First-principles data

| Formula | Space group | System | Functional | Remark | Result | experiment |
|---|---|---|---|---|---|---|
| ordered RbSnP0.5Sb0.5 | #156 | - | MACE-MPA-0 (machine-learned potential) | - | elastic constant C44 14.39 GPa; Poisson's ratio (Hill average) 0.268; longitudinal speed of sound in a polycrystal 3.195 km/s; transverse speed of sound in a polycrystal 1.799 km/s; elastic Debye temperature 182.6 K | - |
| NiAl | Pmmn | - | DFT (r2SCAN) | - | volume 12.2 Å³ per atom | NiAl (Pm-3m): volume 11.96 Å³/atom (diffraction) |
| K2SeO4 | #139 | - | hybrid DFT (HSE06) | - | theoretical band gap 1.68 eV | - |
| ZrAuIn | #216 | ε_biax = -2.25% in the (111) plane | DFT (LDA) | - | energy relative to the unstrained cell 17.80 meV/atom; mean in-plane stress, positive in tension -5.791 GPa | - |
| SrPtZn | #194 | - | hybrid DFT (HSE06) | - | volume 24.0 Å³ per atom | - |
| W4AlGe | #97 | - | r2SCAN+SOC | - | theoretical band gap 0.00 eV | - |
| Mg2Zr2Ga | I4/mmm | - | DFT (r2SCAN) | - | volume 21.0 Å³ per atom | - |
| BaSeCl | #71 | - | r2SCAN+rVV10 | doubtful: it includes the strain energy of another functional's geometry | energy of formation -2.30 eV per atom | - |
| ordered Si0.5Sn0.5 | #8 | - | PBEsol+D3(BJ) | - | theoretical band gap 0.00 eV | - |
| BaCaBiAsO6 | R3 | on the lattice of BaCaBiSbO6 | DFT (r2SCAN) | - | lowest optical phonon at the zone centre (negative if imaginary) 95.76 cm⁻¹; mean electronic relative permittivity 5.190; long-wavelength refractive index (mean over directions) 2.278; birefringence (extraordinary less ordinary index) -0.107 | - |
| LaCuO2 | #194 | - | r2SCAN+D3(BJ)-ATM | doubtful | hole mass (harmonic mean over directions) 2.080 m_e | - |
| AlIn3N4 | Pm-3m | - | PET-OMat-S (machine-learned potential) | - | lowest optical phonon at the zone centre (negative if imaginary) -258.8 cm⁻¹ | - |
| ZrGe2C3 | #44 | - | DFT-PBEsol | - | mean electron mass 0.35 electron masses | - |
| BiSF | #186 | - | PET-MAD-S 1.6 (machine-learned potential) | - | energy of formation -1.37 eV per atom | - |
| SrRh2As2 | #154 | - | DFT (r2SCAN) | - | theoretical band gap 0.00 eV | - |
| Na3AsS4 | #31 | - | DFT-PBEsol | doubtful | hole mass (harmonic mean over directions) 2.849 m_e | - |